Computed values

Q: What does PBE give for FeCoPt3PdNi2 [Pmm2] (2 + 2 superlattice)?
A: The mean atomic volume is 13.5 Å3/atom.

Q: What does PBEsol give for Fe2Co4MnNi [P4/mmm] (1:1 superlattice) (remark: doubtful)?
A: The mean atomic volume is 10.5 Å3/atom.

Q: What does MACE-MPA-0 (machine-learned potential) give for FeMo [Pm-3m] (1:1 superlattice)?
A: The mean atomic volume is 13.4 Å3/atom.

Task: estimate the PET-OMat-S (machine-learned potential) result for α-zirconium monosilicide [Pnma].
Answer: mean atomic volume 17.7 Å3/atom
Experiment gives it a volume of 17.41 Å³/atom (diffraction).

Task: estimate the SevenNet-0 (machine-learned potential) result for silver subfluoride (Ag2F) [P-3m1].
Answer: mean atomic volume 15.6 Å3/atom
As measured, it has a volume of 14.56 Å³/atom (diffraction).

Q: What does LDA give for α-beryllium chloride [Ibam]?
A: The mean atomic volume is 19.8 Å3/atom.
Experimentally, BeCl2 (Ibam) has a volume of 22.58 Å³/atom (diffraction).

Q: What does PBE give for Pt2Pd3 [Immm]?
A: The mean atomic volume is 15.4 Å3/atom.

Q: What does PBEsol give for Ta2ZrNbSi3Ge [Pm] (2:2 superlattice)?
A: The mean atomic volume is 16.4 Å3/atom.

Q: What does GFN1-xTB (tight binding) give for 3R-molybdenum disulfide [R3m] (remark: doubtful: it relaxed to a cell whose proportions differ from the given one's by over 8%)?
A: The mean atomic volume is 17.8 Å3/atom.
In experiments on MoS2 (R3m), the volume is 17.73 Å³/atom (diffraction).

Q: What does PBE give for MnNiSTe [P3m1] (remark: doubtful)?
A: The mean atomic volume is 17.7 Å3/atom.

Q: What does PBEsol give for Li2TaNbN2Cl2 [P-6m2] (1:1 superlattice)?
A: The mean atomic volume is 13.1 Å3/atom.

Task: estimate the PET-MAD-S 1.6 (machine-learned potential) result for In4Al2PNSb4 [P-4m2] (2:2 superlattice).
Answer: mean atomic volume 27.6 Å3/atom

Q: What does r2SCAN+rVV10 give for palladium(II) bromide [R-3m]?
A: The mean atomic volume is 23.7 Å3/atom.
Experiment gives PdBr2 (C2/c) a volume of 27.39 Å³/atom (diffraction).

Task: estimate the PBEsol result for CoRhNi2Cu2 [Pmm2] (2:2 superlattice).
Answer: mean atomic volume 11.3 Å3/atom

Task: estimate the LDA result for Li6O2BrCl [P4/mmm] (1:1 superlattice).
Answer: mean atomic volume 11.4 Å3/atom

Q: What does MACE-MPA-0 (machine-learned potential) give for K2ClI [R-3m]?
A: The mean atomic volume is 38.8 Å3/atom.

Task: estimate the PET-OMat-S (machine-learned potential) result for MoWN2 [P3m1] (4:4 superlattice).
Answer: mean atomic volume 10.2 Å3/atom

Q: What does PBE+D3(BJ) give for VSnSe2S2 [P3m1] (2 + 2 superlattice)?
A: The mean atomic volume is 21.1 Å3/atom.

Q: What does MACE-MPA-0+D3(BJ) (machine-learned potential) give for Sr2CuO2Br [R-3m]?
A: The mean atomic volume is 22.0 Å3/atom.
Measurements on it find a volume of 22.21 Å³/atom (diffraction).

Task: estimate the EAM (force field) result for Co2NiCu [P2/m].
Answer: mean atomic volume 11.2 Å3/atom

Task: estimate the Tersoff (force field) result for SiGe [Pmma] (1 + 1 superlattice).
Answer: mean atomic volume 21.3 Å3/atom

Task: estimate the LDA result for FeCoPdPtB4 [P1] (2:2 superlattice).
Answer: mean atomic volume 8.9 Å3/atom

Task: estimate the r2SCAN result for Mg2ZnCdHg2Te6 [Pmn21] (2:2 superlattice).
Answer: mean atomic volume 33.7 Å3/atom

Q: What does SevenNet-0 (machine-learned potential) give for InAlPSb [P3m1]?
A: The mean atomic volume is 28.5 Å3/atom.